Mn₃CrMo₂ in R3̄m, rhombohedral ((0001) plane strained biaxially by +1%) was studied in GGA-PBEsol, where its calculated energy gap equals 0.00 eV.
SnPbSSe in R3m, rhombohedral was studied in r²SCAN (remark: doubtful: the gap is so narrow that the bands may be crossed or inverted), where its calculated energy gap equals 0.10 eV.
Within GW (G0W0 from r2SCAN), MgCa₂S₃ in Immm, orthorhombic is found to have a calculated energy gap of 4.55 eV.
Sn₃Co₂Mn in Cmmm, orthorhombic was studied in r2SCAN+rVV10, where its calculated energy gap equals 0.00 eV.
Zn₃Zr₂Nb in P4/mmm, tetragonal was studied in HSE06, where its calculated energy gap equals 0.00 eV.
Within GGA-PBEsol, Pd₂AuSbSn in P3m1, trigonal is found to have a calculated energy gap of 0.00 eV.
Within LDA, Zn₂SnCdTe₄ in I4̄, tetragonal is found to have a calculated energy gap of 0.26 eV.
AgSr₂As in R3̄m, rhombohedral was studied in HSE06, where its calculated energy gap equals 1.02 eV.
zirconium tetrafluoride in Fdd2, orthorhombic was studied in HSE06, where its calculated energy gap equals 8.43 eV.
Within GGA-PBEsol, GaCd₂LiS₄ in I4̄2m, tetragonal ((001) plane strained biaxially by -3%) is found to have a calculated energy gap of 1.89 eV.
aluminum arsenide ((111) plane strained biaxially by +1%) was studied in LDA, where its calculated energy gap equals 1.34 eV. When unstrained AlAs (F-43m) is measured, the band gap is 2.16 eV (298 K).
Sn₂Ge₃S₂Se₃ in R3m, rhombohedral ([0001] axis strained by -2.25%, remaining dimensions unchanged) was studied in r2SCAN+rVV10, where its calculated energy gap equals 0.25 eV.
PtScMg in Cmcm, orthorhombic was studied in BEEF-vdW, where its calculated energy gap equals 0.00 eV.
Within GW (G0W0 from r2SCAN), Zn₂CdMgTe₄ in Amm2, orthorhombic is found to have a calculated energy gap of 2.33 eV.
Within HSE06, PdCo₂FeN in P4/mmm, tetragonal is found to have a calculated energy gap of 0.00 eV.
ZnCd₃O₄ in Pm, monoclinic (+3.6% [001]/[010] shear strain) was studied in GGA-PBEsol, where its calculated energy gap equals 0.00 eV. Experimentally, unstrained ZnCd3O4 (alloy, Fm-3m) has an optical gap of 2.8 eV.
Within r2SCAN+D3(BJ), MgAl2Se4 in R-3m (on the lattice of MgAl2S4) is found to have a calculated energy gap of 1.72 eV.
TiZrNb₂N₄ in P3m1, trigonal (in the Hf₂ZrTiN₄ lattice) was studied in HSEsol, where its calculated energy gap equals 0.00 eV.
Within BLYP, MgCdTeS in Pm is found to have a calculated energy gap of 0.81 eV.
Mo4Se7S in Cm (on the lattice of Zr4Se7S) was studied in r²SCAN, where its calculated energy gap equals 0.00 eV.
PdCuBa₂Ge₆ in Amm2, orthorhombic was studied in HSE06, where its calculated energy gap equals 0.00 eV.
Within r2SCAN-L, BaSbH in R3m, rhombohedral is found to have a calculated energy gap of 0.59 eV.
Within HISS, ZnHg₂MgSe₄ in R3m, rhombohedral is found to have a calculated energy gap of 1.31 eV.
Within HSE06+D3(BJ), α-As2Te3 in C2/m is found to have a calculated energy gap of 0.76 eV. Experiment gives As2Te3 (C2/m) a band gap of 1.0 eV (monoclinic, 0 K).